formula	space group	system	method	remark	result	observed
Al2Rb2Se3S	Pm	-	r2SCAN	-	50th-percentile optical transition energy 7.085 eV	-
Cu3Ag2Co2	R3m	under 3 GPa pressure	PBEsol	-	highest spin magnetic moment among all atomic sites 1.643 Bohr magnetons	-
Ni2CoWGe2	P4mm	-	r2SCAN	-	density ρ 10.69 g/cm³; mean nearest-neighbour (NN) spacing 2.395 Å; lattice constant a 3.565 Å; c-axis length 6.177 Å; average distance from the Co site to its 13 nearest neighbors 2.803 Å	-
Zn3FeO4	Amm2	up-up-down spin configuration	LDA	-	DOS near EF (about ±0.4 eV) 0.394 states/eV per atom; spin polarization ratio near the Fermi energy -27.58 %; highest spin magnetic moment among all atomic sites 3.476 Bohr magnetons; total energy with respect to the ferromagnetically initialised state 2.648 meV per Fe atom	-
BaAg2SiO3Se	Cmm2	+1% biaxial strain in the (100) plane	PET-MAD-S 1.6 (machine-learned potential)	-	total energy per atom referenced to zero strain 0.988 meV per atom; mean biaxial stress (tension positive) 0.878 GPa	-
C4H7BrINTe2	Cc	under 9 GPa pressure	HSE06	-	mean atomic volume 12.1 A^3/atom	-
orthorhombic BaSi2	Pnma	-1.5% biaxial strain in the (010) plane	r2SCAN	-	mean atomic volume 28.9 A^3/atom	unstrained BaSi2 (Pnma): volume 29.03 Å³/atom (diffraction)
Al2CaS4	I422	-	r2SCAN	-	direction-averaged hole mass mh (harmonic mean) 1.151 m_0	-
stibnite Sb2S3	Pnma	+1.5% [001] uniaxial strain	PET-MAD-S 1.6+D3(BJ) (machine-learned potential)	-	total energy per atom referenced to zero strain 0.504 meV per atom; longitudinal stress in uniaxial tension (+) or compression (−) 0.427 GPa	-
Co3CrLa2P4	P-4m2	-	r2SCAN	doubtful	mean atomic volume 15.7 A^3/atom	-
SrCu2O4	I41/a	+2.4% shear strain between [110] and [001]	PBEsol	-	total energy per atom referenced to zero strain 0.999 meV per atom; tangential stress 1.112 GPa	-
Bi2SbTe3	P-3m1	-	HSE06	-	computed band gap 0.00 eV	-
Al2CuNi	Cmme	-	PBEsol	-	E_form -0.38 eV/atom	-
Se	Pm-3m	-	HSE06	-	mean atomic volume 21.8 A^3/atom	Se (P21/c): volume 30.13 Å³/atom (diffraction)
LaNaCs2F6	I4/m	-	r2SCAN	-	mean atomic volume 19.8 A^3/atom	-
AuK2Rb2Br2Cl	P2/m	+1.2% isotropic strain within the (001) plane	PBEsol	-	computed band gap 3.23 eV	-